First-principles data

Q: What does DFT-PBE give for InBi (P63mc) (on the lattice of InSb)?
A: The ⟨d_NN⟩ is 2.871 angstrom and the mean bond length between the Bi site and its 4 nearest neighbours is 2.873 angstrom.

Task: estimate the PET-MAD-S 1.6 (machine-learned potential) result for Ca2ZnN2 (I4/mmm, No. 139) ((001) plane strained biaxially by +2.4%).
Answer: V/N 16.6 Å^3/atom
In the lab, unstrained Ca2ZnN2 (I4/mmm) shows a volume of 16.26 Å³/atom (diffraction).

Q: What does DFT-PBEsol give for ordered Ga0.5Al1.5S3 (Cm, No. 8)?
A: The formation enthalpy is -0.97 eV atom⁻¹.

Q: What does DFT-PBEsol give for Mn6AgZnN2 (P4/mmm, No. 123) (uniaxially strained by +1.6% along [100])?
A: The net spin moment is 1.07 μ_B/atom.

Task: estimate the DFT-r2SCAN result for AgSbO3 (R-3c, No. 167).
Answer: mass density 7.740 g cm⁻³, ⟨d_NN⟩ 2.065 angstrom, a 5.514 angstrom, lattice constant c 13.57 angstrom and mean bond length between the Sb site and its 6 nearest neighbours 2.000 angstrom

Q: What does revTPSS give for GaAlN2 (P3m1) (+1% biaxial strain in the (0001) plane, other dimensions held)?
A: The calculated direct band gap is 2.549 eV.

Task: estimate the PET-OMAD-S (machine-learned potential) result for TaW2N3 (P-6m2, No. 187).
Answer: formation enthalpy -0.65 eV atom⁻¹

Q: What does rigid-ion Morse (force field) give for A-type Gd2O3?
A: The V/N is 14.9 Å^3/atom.
Experimentally, Gd2O3 (Ia-3) has a volume of 15.80 Å³/atom (293 K, diffraction).

Task: estimate the DFT-PBEsol result for a 2D slab of ZrSnN2Cl2 (both in-plane lattice constants changed by +2%).
Answer: ⟨d_NN⟩ 2.322 angstrom, vertical distance between the top and bottom atoms 6.311 angstrom, smallest first-neighbour distance of nitrogen 2.118 angstrom and first-shell N bond distance (max.) 2.267 angstrom

Q: What does DFT-PBE give for ordered In0.5Ga1.5O3 (Cm, No. 8) (uniaxially strained by +1.6% along [001])?
A: The V/N is 12.0 Å^3/atom.

Q: What does MACE-MPA-0 (machine-learned potential) give for rock-salt LaAs (Fm-3m) (+1.5% uniaxial strain along [110])?
A: The min. optical phonon freq. at Γ (imag. as negative) is 113.3 1/cm.

Task: estimate the DFT-PBEsol result for rhombohedral perovskite BiAlO3 (uniaxially strained by +1.2% along [0001]) (remark: doubtful).
Answer: harmonic mean of the directional hole effective masses 1.850 m_0